Within BLYP, cubic CsCdCl3 ((001) in-plane biaxial strain of +1.5%) is found to have a cell volume per atom of 32.7 Å³/atom. As measured, unstrained CsCdCl3 (Pm-3m) has a volume of 28.12 Å³/atom (diffraction). Within r²SCAN, CaCdSi2N4 in I-4, no. 82 is found to have a cell volume per atom of 11.9 Å³/atom.